Calculated properties

## lutetium aluminum garnet (Lu3Al5O12), start: r²SCAN
GW (G0W0 from r²SCAN) results
calculated band gap: 7.7 eV
observed: optical gap = 7.28 eV (8 K, host exciton peak)

## SrLaPt (Pnma)
r²SCAN+rVV10 results
magnetic moment: 0.0 μB per atom

## La3GaSe6 (Cmc21), (221) surface
DFT (r2SCAN) results
surface energy: 0.5 J/m²

## Mn3Pd7 (C2/m), (510) surface
PET-MAD results
adsorption energy of whole CH4 by a learned potential, which relaxed the structures: -0.50 eV

## GaAl31N32 (P-43m)
DFT (r2SCAN) results
bulk modulus: 210 GPa

## Cu2MgSiS4 (I-42m, No. 121), face: (0 0 1)
r²SCAN+rVV10, with faces that a learned potential relaxed and DFT didn't results
formation energy of a 5 nm particle, from slabs that a learned potential relaxed and DFT didn't: -0.742 eV per atom

## BiMg2O4 (Pmna, No. 53)
a fit to the RPA's screening (on r²SCAN's bands) results
inverse range of the screening: 1.30 Å⁻¹

## TiTa6Re5 (Cmmm, No. 65)
r²SCAN+rVV10 results
shear modulus: 134 GPa
Young's modulus: 345 GPa

## Ba16Sn7SiS32 (P1)
r²SCAN+rVV10 results
volume: 28 Å³ per atom

## ThHf7O16 (Fm-3m, No. 225)
r²SCAN0 results
magnetic moment: 0.0 μB per atom

## zinc-blende AlSb
DFT (r2SCAN) results
magnetic moment: 0.0 μB per atom

## Zr2Zn3Al(01-15) slab (R-3m, No. 166)
DFT (r2SCAN) results
work function: 4.0 eV

## Ti15WS32 (R-3m)
DFT (r2SCAN) results
formation energy: -1.4 eV per atom

## cubic SrRuO3 (Pm-3m, No. 221)
DFT (r2SCAN) results
shear modulus: 95 GPa
Young's modulus: 244 GPa
observed: SrRuO3 (Pnma): shear modulus = 60.1 GPa (sound velocities), Young's modulus = 161 GPa (sound velocities)

## FeIn3 (P4_2/mnm, No. 136)
DFT-LDA results
volume: 20 Å³ per atom

## MoBe8Sn4Si3As16 (I-4, No. 82)
DFT (r2SCAN) results
remark: the magnetic order is undecided
largest atomic moment: 1.31 μB
magnetisation: 0.04 T
lead of parallel spins over the best other order: -1 meV per magnetic atom

## Ba9Nb10O30 (P-1, No. 2)
DFT (r2SCAN) results
bulk modulus: 188 GPa

## CuPaF6 (R-3, No. 148)
hybrid DFT (HSE06) results
calculated least direct gap: 1.59 eV
calculated band gap with spin-orbit coupling: 1.45 eV

## InAlN2 (Pmc21), (010) surface
DD-RSH-CAM, as a correction to r²SCAN results
electron affinity by DD-RSH-CAM: 3.17 eV
ionisation energy by DD-RSH-CAM at the most stable face: 6.12 eV

## K2Zn3S4 (Ibam, No. 72)
r²SCAN+rVV10 results
volume: 22 Å³ per atom

## La3Ni4Ga4(411) slab (I-43m, No. 217)
DFT (r2SCAN) results
surface energy: 1.3 J/m²

## ZrGa3(112) slab (I4/mmm, No. 139)
DFT (r2SCAN) results
work function: 3.8 eV

## Ca2Ni3Ge2 (Pmma, No. 51)
DFT (r2SCAN) results
density: 5.36 g/cm³
energy above competing phases: -5 meV/atom
cohesive energy: 4.20 eV/atom
states at Fermi level: 0.55 per eV per atom

## CsGdHgTe3 (Cmcm)
r²SCAN+rVV10, without spin-orbit coupling, averaged at 300 K, over all directions results
mean hole mass: 0.47 mₑ

## α-WSi2(001) slab
the study of adsorption in HSE06+D4 (starting from r²SCAN's structures) results
adsorption energy of N by HSE06+D4: -0.93 eV
adsorption energy of O by HSE06+D4: -0.38 eV
adsorption energy of N less that of O by HSE06+D4: -0.542 eV

## SrAlSiH(01-11) slab (P3m1, No. 156)
DFT (r2SCAN) results
remark: may be polar
surface energy: 0.9 J/m²

## LiIn (Fd-3m)
DFT (r2SCAN) results
bulk modulus: 39 GPa
observed: bulk modulus = 47 GPa

## L21 ScPt2In(211) slab
DFT (r2SCAN) results
remark: perhaps lowered by a distortion
surface energy: 1.3 J/m²

## Lu2ZrO5 (P-1, No. 2)
DFT (r2SCAN) results
shear modulus: 80 GPa
Young's modulus: 207 GPa

## NiS2O6F2 (P-3)
r²SCAN+U results
remark: the magnetic order is undecided
largest atomic moment: 1.76 μB
magnetisation: 0.16 T
lead of parallel spins over the best other order: 0.0 meV per magnetic atom

## Ba4SbAsO(103) slab (I4mm, No. 107)
r²SCAN+rVV10 results
remark: may be polar
surface energy: 0.8 J/m²

## Ca2Ti3O8 (C2/m)
HSEsol results
magnetic moment: 0.0 μB per atom